Computed values

Crystal; Space group; Case; Functional; Remark; Result; expt.
Cu5GaO3S; P-1; -; r²SCAN+rVV10; -; formation energy -0.79 eV atom⁻¹; -
NaCl-type PPa; -; -; r2SCAN; -; volume 22.1 Å^3/atom; -
O12Sc2V9; P-3m1; -; r²SCAN+U; -; formation energy -2.47 eV atom⁻¹; -
AuO6V3; Pm; -; r²SCAN+U; -; "crystal density 6.30 g/cm3; energy relative to competing phases 187 meV atom⁻¹; D(EF) 0.07 per eV per atom"; -
Bi2IrO5; C2/c; -; r2SCAN; -; total magnetic moment per atom 0.00 Bohr magnetons per atom; -
CaMg15Si8; F-43m; element: Mg; r2SCAN; -; "Vzz(Mg) 0.30 10²¹ V/m²; magnesium quadrupole asymmetry parameter 0.40; quadrupole coupling of ²⁵Mg 1.42 MHz; frequency of ²⁵Mg's highest NQR line 0.41 MHz"; -
AsF8Sc; P212121; -; r²SCAN+rVV10; -; formation energy -3.06 eV atom⁻¹; -
Cu2SiS3; Cmc21; -; HSE06; -; calculated minimum direct band gap 2.63 eV; Cu2SiS3 (Cc): band gap 2.56 eV (powder)
Hf2CO2; P63/mmc; -; r²SCAN+rVV10; -; volume 11.9 Å^3/atom; -
IrOsTi3; I4mm; -; r2SCAN; -; "shear modulus G 115 GPa; modulus of elasticity 294 GPa"; -
AgCu2O4; I41/a; -; r2SCAN; -; volume 10.7 Å^3/atom; -
Cd3IrO6; P21/c; -; r2SCAN; -; formation energy -1.06 eV atom⁻¹; -
YbBO3 (ytterbium orthoborate); R-3c; -; r2SCAN; the magnetic order is undecided; "maximum atomic magnetic moment μ_max 0.93 μ_B; spontaneous magnetization 0.20 T; lowest energy among non-FM spin configurations, referenced to FM 0.0 meV per magnetic atom"; -
CeGe2Ti; Pbcm; -; r2SCAN; -; "crystal density 6.58 g/cm3; energy relative to competing phases 250 meV atom⁻¹; cohesion energy 4.64 eV atom⁻¹; D(EF) 0.61 per eV per atom"; -
AuMgTi2; Pmmm; -; r2SCAN; -; calculated band-gap energy 0.00 eV; -
CoRuO2(BO3); P21/c; -; r²SCAN+U; -; "maximum atomic magnetic moment μ_max 2.50 μ_B; spontaneous magnetization 0.00 T; lowest energy among non-FM spin configurations, referenced to FM -145 meV per magnetic atom"; -